Calculated properties

compound; space group; theory; result; expt.
L10 NiCu; P4/mmm; PET-OMAD-S (machine-learned potential); bulk modulus 190 GPa; -
AuCu2In; P3m1; PBEsol; volume 15.7 Å³ per atom; -
KYS2; R-3m; PBEsol; volume 25.1 Å³ per atom; volume = 25.54 Å³/atom (293 K, diffraction)
WC-type niobium nitride; -; LDA; "density of states within about 0.2 eV of the Fermi level 0.124 states/eV per atom; Drude plasma energy (mean over directions) 1.839 eV; Drude plasma energy (in the basal plane) 1.949 eV; resistivity times mean free path, ρλ (mean over directions) 49.41 10⁻¹⁶ Ω m²; resistivity times mean free path, ρλ (in the basal plane) 44.29 10⁻¹⁶ Ω m²; resistivity times mean free path, ρλ (along c) 64.26 10⁻¹⁶ Ω m²"; NbN (Fm-3m): plasma energy = 7.17 eV (film, 295 K, Drude-Lorentz fit to published optical spectra), plasma energy = 9.15 eV (film, Drude-Lorentz fit to a published dielectric function)